DFT results

Within r²SCAN+D3(BJ), triclinic C₁₁H₂₀N₂O₃ [P1, no. 1] (at p = 2 GPa) is found to have a length of lattice vector a of 5.659 Å, a lattice parameter b of 6.806 Å, a lattice constant c of 7.295 Å, a volumetric mass density of 1.438 g cm⁻³, a mean NN distance of 1.125 Å and a distance from hydrogen to the closest atom in its first coordination shell of 1.063 Å. In the lab, C11H20N2O3 (P1) shows a = 6.006, b = 6.878, c = 7.972 Å (single crystal, 298 K, single-crystal X-ray diffraction, on the paper's own axes).
trigonal Al₆N₂P₃As [P3m1, no. 156] (at p = 2 GPa) was studied in HSE06, where its computed electronic band gap equals 0.2 eV.
famatinite-type Cu₃AsSe₄ was studied in r²SCAN, where its mean density of states in a window of roughly ±0.2 eV centred on EF equals 0.255 states/eV per atom.
Within OFR2, L12 PtFe₃ (under biaxial strain of -0.5% in the (111) plane) is found to have a net spin moment of 2.2 μB/atom. Experiment gives unstrained PtFe3 (Cu3Au type, Pm-3m) a saturation moment per atom of 2.24 μB (0 K, ordered state).
Within DD-r²SCANH, SnZrO3 [Amm2] (+0.5% biaxial strain in the (010) plane) is found to have a computed electronic band gap of 3.4 eV.
Within HSE06, monoclinic Ni₂Pd₂CoMn [P2/m, no. 10] (-1.5% [010] uniaxial strain) (remark: doubtful: the cell isn't fully relaxed) is found to have a net spin moment of 1.5 μB/atom.
cubic AlAgPdHf [F4̄3m, no. 216] was studied in HSE06, where its lowest optical-branch frequency at the BZ center (negative for an imaginary mode) equals 97.97 cm^-1.
Within SCAN+rVV10, Cu3ZnAl2 [Immm] (remark: doubtful: it includes the strain energy of another functional's geometry) is found to have a total energy with respect to the Imma-ordered phase of -2.041 meV atom⁻¹.
orthorhombic Mo₅Ta₃ [Imm2, no. 44] was studied in HSE12s, where its computed electronic band gap equals 0.0 eV.
Within PBEsol+SOC, Fe2Se3 [R-3c] is found to have a mean density of states in a window of roughly ±0.2 eV centred on EF of 0.722 states/eV per atom.
rhombohedral Zn₃Cd₂STe₄ [R3m, no. 160] was studied in PBEsol, where its elastic modulus C44 equals 16.62 GPa, its ν (Hill average) equals 0.332, its vL (polycrystal) equals 3.594 km/s, its vt (polycrystal) equals 1.801 km/s and its Debye temperature (elastic) equals 196.8 K.
tetragonal Cu₆Ca₂P₅ [I4/mmm, no. 139] (under biaxial strain of -1.6% in the (001) plane) was studied in LDA, where its mean density of states in a window of roughly ±0.4 eV centred on EF equals 0.215 states/eV per atom.
tetragonal Ag₈Ge [I4/mmm, no. 139] was studied in mBEEF, where its ΔHf equals 0.0 eV atom⁻¹.
Na3Ba3Sb2Bi [P-62m] was studied in r²SCAN, where its hole effective mass (harmonic mean over directions) equals 0.274 m_0, its Hill-averaged shear modulus GH equals 19.55 GPa, its Hill-averaged Young's modulus equals 47.44 GPa, its elastic modulus C11 equals 47.44 GPa and its elastic modulus C12 equals 13.77 GPa.
orthorhombic Bi₂ZnBa₂ [Ibam, no. 72] (-1.2% [010] uniaxial strain) was studied in PBEsol, where its mean atomic volume equals 36 Å3/atom. Experimentally, unstrained Bi2ZnBa2 (Ibam) has a volume of 36.96 Å³/atom (200 K, diffraction).
Mo2CoNiSi2 [F-43m] was studied in PET-OMat-S (machine-learned potential) (remark: without LO-TO splitting), where its highest Γ-point phonon frequency equals 334 cm^-1.
alpha-cristobalite germanium oxide [P4₁2₁2, no. 92] was studied in LDA, where its mean atomic volume equals 14 Å3/atom. In experiments on GeO2 (P42/mnm), the volume is 9.26 Å³/atom (diffraction).
tetragonal PdSr₃Na [I4mm, no. 107] was studied in HSE06, where its ΔHf equals -0.3 eV atom⁻¹.
trigonal Be₇MgS₅Se₃ [P3m1, no. 156] was studied in r²SCAN, where its volumetric mass density equals 3.058 g cm⁻³, its mean NN distance equals 2.155 Å, its length of lattice vector a equals 3.585 Å, its lattice constant c equals 23.64 Å and its average distance from the Mg site to its 4 nearest neighbors equals 2.360 Å.
C9H7N5 [P-1] (at 3 GPa) was studied in r²SCAN+D3(BJ) (remark: doubtful: the cell isn't fully relaxed), where its electron effective mass equals 2.48 m_0.
Within rVV10, rhombohedral Ge₃Bi₂Te₆ [R3m, no. 160] (+0.75% [112̄0] uniaxial strain) is found to have a mean density of states in a window of roughly ±0.4 eV centred on EF of 0.240 states/eV per atom, an E_strain of 0.234 meV atom⁻¹ and a σ (uniaxial, tension positive) of 0.323 GPa.
hexagonal SnV [P6/mmm, no. 191] (under biaxial strain of -2% in the (101̄0) plane) was studied in PBEsol+DMFT, where its largest paramagnetic-state d-shell local moment at long times equals 0.472 Bohr magnetons, its largest instantaneous d-shell magnetic moment equals 1.974 Bohr magnetons and its quasiparticle mass enhancement equals 1.519.
Within SevenNet-l3i5 (machine-learned potential), Ba2HgSbBi [Cmc21] is found to have a mean atomic volume of 41 Å3/atom.
C24H15F6O8PS8 [P-1] was studied in HSE06+D3, where its computed electronic band gap equals 0.3 eV.
Within r²SCAN, tetragonal WCs₂Cl₄I₂ [I4/mmm, no. 139] is found to have a ΔHf of -1.4 eV atom⁻¹.
orthorhombic AuScBaTe₃ [Cmcm, no. 63] (under biaxial strain of -2.4% in the (001) plane) was studied in PBEsol, where its mean atomic volume equals 28 Å3/atom.
cubic SnSiC₄As₈ [P4̄3m, no. 215] was studied in PBEsol, where its mean density of states in a window of roughly ±0.4 eV centred on EF equals 0.831 states/eV per atom.
Within HSE12s, C [R-3m] (+1% uniaxial strain along [0001]) is found to have a computed electronic band gap of 0.0 eV. As measured, unstrained C (diamond) has a band gap of 5.47 eV (near room temperature).
WCu12 [Im-3] was studied in SevenNet-l3i5 (machine-learned potential), where its mean atomic volume equals 13 Å3/atom.
Zn4AlGaO7 [P63/mmc] (-1.5% biaxial strain in the (0001) plane) was studied in CHGNet 0.3.0+D3(BJ) (machine-learned potential), where its E_strain equals 4.857 meV atom⁻¹ and its average in-plane stress (σxx + σyy)/2 (tensile > 0) equals -4.788 GPa.
monoclinic HfBaSb₂O₈ [C2/m, no. 12] (under biaxial strain of +0.75% in the (001) plane) was studied in LDA, where its electron effective mass equals 0.45 m_0.
monoclinic SnCd₃Ag₂ [C2/m, no. 12] was studied in r²SCAN, where its mean density of states in a window of roughly ±0.2 eV centred on EF equals 0.307 states/eV per atom.